First-principles data

Task: estimate the PBE result for IrMn₃ in P6₃/mmc, #194.
Answer: cell length a 5.167 angstrom, cell parameter along the c axis 4.041 angstrom, ρ 12.69 g cm⁻³, average nearest-neighbor distance ⟨dNN⟩ 2.461 angstrom and shortest interatomic contact 2.426 angstrom
Experiment gives IrMn3 (L12 (AuCu3 type), Pm-3m) a density of 11070 kg/m³.

Task: estimate the PBEsol result for Bi2Cl5F in I4/mmm (remark: doubtful: the cell and its end members may not have kept one structure).
Answer: mixing enthalpy with respect to Pm-3m BiF₃ and Pm-3m BiCl₃ 14.75 meV/atom

Q: What does PBEsol give for Al₆In₂CdSr₃Sb₃ in P31m, #157?
A: The density of states N(E) averaged over approximately EF ± 0.4 eV is 0.314 states/eV per atom and the mixing enthalpy with respect to P3m1 SrInAl₂Sb and P3m1 SrCdAl₂Sb is 0.965 meV/atom.

Task: estimate the CHGNet 0.3.0 (machine-learned potential) result for the LaRbO₂(11-20) surface in R-3m, #166 (t_film = 3.8 Å).
Answer: γ_surf 0.4 J m-2

Q: What does PBE give for V_In× in CuPt-ordered In₀.₅Ga₀.₅As (28-site supercell, all Δμ = 0 relative to the elemental phases) (remark: doubtful: it includes the strain energy of another functional's geometry)?
A: The E_f is 2.3 eV.

Task: estimate the r2SCAN result for SnGeBiSb₃Te₈ in Pm, #6.
Answer: ρ 6.518 g cm⁻³, average nearest-neighbor distance ⟨dNN⟩ 2.921 angstrom, cell length a 7.479 angstrom, unit-cell parameter b 4.344 angstrom, cell parameter along the c axis 14.27 angstrom and lattice angle β of the conventional cell 101.1 degrees

Task: estimate the PBEsol result for the Al₃Ni(11-20) surface in R-3m, #166 (t_film = 5.7 Å).
Answer: γ_surf 1.5 J m-2

Task: estimate the LDA result for ordered Sn₀.₂₅Ge₀.₇₅ in Pmn2₁, #31.
Answer: density of states N(E) averaged over approximately EF ± 0.4 eV 0.064 states/eV per atom

Q: What does PBEsol give for the (10-10) surface of Cd5MgS5Se in P31m (6.2 Å film)?
A: The calculated minimum direct band gap is 2.168 eV.

Task: estimate the optB86b-vdW result for InSe in Pnnm, #58 (remark: doubtful: it includes the strain energy of another functional's geometry).
Answer: heat of formation -0.5 eV atom⁻¹
As measured, InSe (R3m) has a formation enthalpy of -118 kJ/mol (at 298 K).

Q: What does PBEsol give for Mg_In in ordered Sc₀.₅In₀.₅N in R-3m, #166 (biaxial ε∥ = +1.6% in (0001) ({111} in cubic indices), 1/7 substitution)?
A: The cell length a is 3.300 angstrom, the cell parameter along the c axis is 15.32 angstrom, the avg. dopant–NN distance (6 neighbors) is 2.321 angstrom and the relative change in volume per atom is -0.596 %.

Task: estimate the HSE03 result for the rock-salt MgO(1 1 0) surface (t_film = 22.5 Å).
Answer: calculated band-gap energy 3.2 eV
Measurements on bulk MgO (magnesia, Fm-3m) find a band gap of 7.8 eV.

Task: estimate the PBEsol result for Ga_Ge (next to 5 Ge and 5 W) in WGeSi in Amm2, #38 (sublattice concentration 1/8).
Answer: cell length a 3.248 angstrom, unit-cell parameter b 6.508 angstrom, cell parameter along the c axis 16.04 angstrom, avg. dopant–NN distance (10 neighbors) 2.696 angstrom and relative change in volume per atom -0.078 %

Q: What does PET-MAD-S 1.6 (machine-learned potential) give for ordered Ge₁.₅Si₁.₅N₄ in P-6, #174?
A: The atomic volume is 11 A^3/atom.

Q: What does r2SCAN give for P_S (next to 3 Sn) in Sn₃ZrS₈ in R-3m, #166 (sublattice concentration 1/16)?
A: The total spin magnetic moment of the cell is 1 μB and the highest spin magnetic moment among all atomic sites is 0.304 μB.

Task: estimate the r2SCAN result for the NbZrCN(11-20) surface in R3m, #160 (t_film = 4.8 Å).
Answer: work function 3.4 eV

Q: What does LDA give for the L10 FeNi(1 1 0) surface in P4/mmm, #123 (t_film = 8.9 Å) (remark: doubtful)?
A: The spin polarization around the Fermi energy is -52.04 %.

Task: estimate the LDA result for the NaTlF₂(11-20) surface in R-3m, #166 (t_film = 3.5 Å).
Answer: electron affinity 1.9 eV

Q: What does rigid-ion Morse (force field) give for the MgGeO₃(1 0 0) surface in C2/m, #12 (t_film = 12.4 Å)?
A: The γ_surf is 0.7 J m-2.

Task: estimate the SevenNet-l3i5 (machine-learned potential) result for a neutral H interstitial in NiAs-type NiBi in P63/mmc (32-atom cell, Ni-rich).
Answer: E_f 0.3 eV

Task: estimate the PBEsol result for the monoclinic HfO₂(0 1 0) surface in P2₁/c, #14 (t_film = 5.2 Å).
Answer: γ_surf 2.7 J m-2

Task: estimate the PBEsol result for the Tl₃Br₂I(11-20) surface in P-6m2, #187 (t_film = 4.5 Å).
Answer: calculated band-gap energy 2.6 eV

Task: estimate the PBE+D3(BJ) result for a two-dimensional crystal of WSSe in R3m, #160 (thickness of 3 layers) (remark: doubtful).
Answer: ionisation energy 5.7 eV

Task: estimate the PBE result for V_Li× (6-fold site) in WZrLi₂O₆ in R3, #146 (40-atom simulation cell).
Answer: total spin magnetic moment of the cell 0.999 μB and highest spin magnetic moment among all atomic sites 0.111 μB

Task: estimate the BLYP result for the (100) surface of C54 TiGe2 in Fddd (6.2 Å film).
Answer: work function 3.5 eV

Q: What does PBEsol give for Hᵢ× in Ir₆MoTi₅ in Pm, #6 (24-site supercell, all Δμ = 0 relative to the elemental phases)?
A: The E_f is -0.2 eV.

Task: estimate the PBEsol result for the InLiS₂(11-20) surface in R3m, #160 (t_film = 7.5 Å).
Answer: ionisation energy 6.4 eV

Task: estimate the rSCAN result for V_Al× in AlGa₂PAs₂ in I-4m2, #119 (30-site supercell, all Δμ = 0 relative to the elemental phases) (remark: doubtful: it includes the strain energy of another functional's geometry).
Answer: E_f 4.5 eV

Q: What does PBE give for Pb_In in ordered In₀.₂₅Ga₀.₂₅Al₀.₅P in P-42m, #111 (sublattice concentration 1/4)?
A: The substitution energy E_sub is 1.7 eV.

Task: estimate the SevenNet-l3i5 (machine-learned potential) result for Eu₂Cl₃F in Pn-3m, #224 (remark: doubtful: the cell and its end members may not have kept one structure).
Answer: mixing enthalpy with respect to Fm-3m EuF₂ and Fm-3m EuCl₂ 111.1 meV/atom

Q: What does PBE+D3(BJ) give for Al_Ga× in ordered Ga₀.₅Al₀.₅N in P3m1, #156 (36-site supercell, all Δμ = 0 relative to the elemental phases) (remark: doubtful: it includes the strain energy of another functional's geometry)?
A: The E_f is -2.0 eV.

Q: What does r2SCAN give for the (11-20) surface of HfZrVN3 in P3m1 (7.9 Å film) (remark: doubtful)?
A: The work function is 3.4 eV.